First-principles data

According to DFT (r2SCAN), IrSm6O12 (R-3) (remark: doubtful: the cell isn't fully relaxed) has an atomic volume of 14.3 Å3/atom.
According to PET-MAD-S 1.6 (machine-learned potential), SnCu2BaS3Se (P1) has an atomic volume of 24.9 Å3/atom.
According to DFT (r2SCAN), AuCsF6 (R-3) (biaxially strained by -2% in the (10-10) plane) has an atomic volume of 17.3 Å3/atom.
At the DFT (r2SCAN) level, Gd2Si2O7 (C2/m) (under 5 GPa) shows an atomic volume of 13.0 Å3/atom. Experimentally, Gd2Si2O7 (P-1) at ambient pressure has a volume of 12.29 Å³/atom (diffraction).
At the DFT (PBEsol) level, SnSi5C6 (P3m1) shows an atomic volume of 11.2 Å3/atom.
At the AM05 level, LaCdSi (Cmcm) shows an atomic volume of 24.1 Å3/atom.
According to rev-vdW-DF2, HgCd3Se2Te2 (P3m1) has an atomic volume of 33.2 Å3/atom.
At the DFT (PBEsol) level, SnPbLi2Cl6 (R3) shows an atomic volume of 23.9 Å3/atom.